| Formula | Space group | System | Functional | V/N [Å³/atom] | expt. |
|---|---|---|---|---|---|
| Sn7Ge3Si2 | P3m1 | - | optPBE-vdW | 30.8 | - |
| CaMnCr4Se8 | F-43m | -1% uniaxial strain along [111] | r2SCAN | 22.9 | - |
| Ag2PbSe2 | P-3m1 | - | vdW-DF-C09 | 24.3 | - |
| PdNiLaAs2 | I-4m2 | +1.5% isotropic strain within the (110) plane | rMS-RPBEl | 18.6 | - |
| Ga2CoSe4 | I-42m | +1.5% isotropic strain within the (001) plane | HISS | 24.3 | - |
| Mg2YFe2 | I4/mmm | - | MS0 | 19.6 | - |
| SnZnTi2 | P4/mmm | - | PET-MAD-S 1.6 (machine-learned potential) | 17.1 | - |
| Zn2SiO4 | I-42m | -0.5% axial strain in the [001] direction | PBEsol | 12.3 | unstrained Zn2SiO4 (R-3): volume 12.46 Å³/atom (diffraction) |
| Cu2AgSbTe4 | I-42m | - | r2SCAN | 29.5 | - |
| W3S8O | Cmmm | 4 GPa | PBEsol | 24.9 | - |
| LiLa2O3H | Immm | - | HSE06 | 12.3 | - |
| Pd5ZrAs | P4/mmm | - | r2SCAN | 16.4 | - |
| GaMg3C | Pm-3m | - | PBEsol | 16.7 | - |
| PbCaAg2Cl6 | R3 | - | r2SCAN | 26.9 | - |
| Zn3Cd4S5Te2 | R3m | +1% isotropic strain within the (0001) plane | PET-OMat-S+D3(BJ) (machine-learned potential) | 25.3 | - |
| AlGaNbTi | Pmmm | - | vdW-DF-cx | 15.8 | - |